Simulation summary

r2SCAN+rVV10 gives Cs4MgCl6 in R-3c an atomic volume of 34.3 Å³/atom.
r2SCAN meta-GGA predicts that CaGeO3 in P-1 has a magnetic moment per atom of 0.00 μ_B/atom.
r2SCAN meta-GGA predicts that Zr4C2O in C2/m has an E_form of -1.43 eV atom⁻¹.
r2SCAN+U gives CoCrO4 in Cmcm an ω_max(Γ) without LO-TO splitting of 983 1/cm.
Measurements on In2O3 (Ia-3) find a thermal conductivity of 15 W/(m K) (single crystal, 300 K) and a thermal conductivity of 10 W/(m K) (300 K). r2SCAN meta-GGA gives corundum-type In2O3 in R-3c a κL along a at 300 K (BTE, r2SCAN) of 15.96 W/m·K, a BTE-calculated b-direction phonon thermal conductivity κph at 300 K in r2SCAN of 15.96 W/m·K, a lattice thermal conductivity along [001] at 300 K obtained by solving the BTE with r2SCAN force constants of 16.05 W/m·K, a thermal-conductivity-weighted median phonon mean free path at 300 K from r2SCAN BTE calculations of 112.1 nm, a lattice contribution to the thermal conductivity at 300 K (directional average, single isotope per element, r2SCAN + BTE) of 16.01 W/m·K and a four-phonon contribution to the total scattering rate of heat-carrying phonons at 300 K (BTE, r2SCAN) of 4.3 %.
r2SCAN meta-GGA gives Y2MgPd2 in P4/mbm a crystal density of 6.19 g/cm3, an energy relative to the most stable decomposition products of 2 meV/atom, an energy of cohesion of 4.41 eV atom⁻¹ and a DOS at EF of 0.71 per eV per atom.
PBEsol, from the optical spectrum predicts that La3SiN in Pnma (wavelength: 1550, thickness: 10) has a free-carrier plasma frequency ωp of 2.39 eV.
r2SCAN meta-GGA gives YCuSb2 in P4/nmm a second-largest principal plasma energy ħω_p as a fraction of the largest of 1, a flat-surface solar absorptance of 45 %, a luminous transmittance in daylight (10 nm film) of 26 %, a negative of the ratio of the real to the imaginary part of the permittivity at 633 nm of 0.00, a spectral reflectance at 633 nm of 50 % and a reflectance contrast between polarisations at 633 nm of 4 points.
r2SCAN+rVV10 gives a (100)-oriented surface of Nd2(CN2)3 in C2/m a surface formation energy of 0.62 J/m2.
r2SCAN meta-GGA predicts that La2BiN in P4/nmm has an atomic volume of 27.9 Å³/atom.
r2SCAN+rVV10 gives a (201)-oriented surface of SmIrSb in Pnma a surface formation energy of 1.45 J/m2.
HSE06 hybrid DFT gives MgHgCd2Se4 in I-42m a calculated energy gap of 1.61 eV.
r2SCAN meta-GGA predicts that V2RuGe in F-43m has an E_form of -0.38 eV atom⁻¹.
r2SCAN+rVV10 predicts that Ga4AlSb5 in Imm2 has an E_form of -0.21 eV atom⁻¹.
Experiment gives Sn(SCN)2 (P-1) a volume of 19.85 Å³/atom (diffraction). r2SCAN+rVV10 gives Sn(SCN)2 in P-1 an atomic volume of 19.4 Å³/atom.
r2SCAN meta-GGA gives the (111) surface of YCuSi2 in C2/m a work function Φ of 3.82 eV.
When Ga0.5Al0.5As (alloy, F-43m) is measured, the thermal conductivity is 11 W/(m K) (alloy). r2SCAN meta-GGA gives CuPt-ordered Ga0.5Al0.5As a κL along a at 300 K (BTE, r2SCAN) of 46.33 W/m·K, a BTE-calculated b-direction phonon thermal conductivity κph at 300 K in r2SCAN of 46.33 W/m·K, a lattice thermal conductivity along [001] at 300 K obtained by solving the BTE with r2SCAN force constants of 39.27 W/m·K, a thermal-conductivity-weighted median phonon mean free path at 300 K from r2SCAN BTE calculations of 188.1 nm, a lattice contribution to the thermal conductivity at 300 K (directional average, single isotope per element, r2SCAN + BTE) of 44.87 W/m·K and a four-phonon contribution to the total scattering rate of heat-carrying phonons at 300 K (BTE, r2SCAN) of 10.0 %.
r2SCAN meta-GGA predicts that Cs2TlRuF6 in Fm-3m has an atomic volume of 20.0 Å³/atom.
r2SCAN meta-GGA gives Rb3Ag2F6 in C2/c a shear modulus of elasticity of 14 GPa and a modulus of elasticity of 37 GPa.
AMSET without the carriers' screening of phonons (r2SCAN's bands fitted to HSE06's, with spin-orbit coupling) gives Bi2CuSe3Cl in C2/m (temperature: 900, bands: hse06, carriers: electrons, doping: 19) an AMSET-calculated electron mobility μe at 900 K of 8 cm²/(V s), an AMSET electron mobility along the second-best axis at 900 K of 8 cm²/(V s), a relative contribution of polar optical phonons to electron scattering in the pure crystal at 900 K of 95 %, an electron POP scattering rate at 900 K (undoped crystal) of 352.7 per ps, an electron mobility at n = 10¹⁹ cm⁻³ and 900 K (AMSET) of 8 cm²/(V s) and an electrical conductivity at an electron concentration of 10¹⁹ cm⁻³ and 900 K (AMSET) of 13 S/cm.
Measurements on V2AlC (P63/mmc) find a formation enthalpy of -188 kJ/mol (give or take 0.037, at 298 K, from a reaction's equilibrium temperature). r2SCAN meta-GGA predicts that V2AlC MAX phase in P6_3/mmc has an E_form of -0.59 eV atom⁻¹.
r2SCAN+rVV10, calibrated predicts that paraelectric Sn2P2S6 has an IS (119Sn) of 3.90 mm/s.
r2SCAN meta-GGA predicts that TiCrC2 in R-3m has an E_form of -0.43 eV atom⁻¹.
r2SCAN+rVV10 gives stannite-type CuZn2GaSe4 a κL along the highest-κ direction at 300 K (r2SCAN, BTE) of 10.91 W/m·K.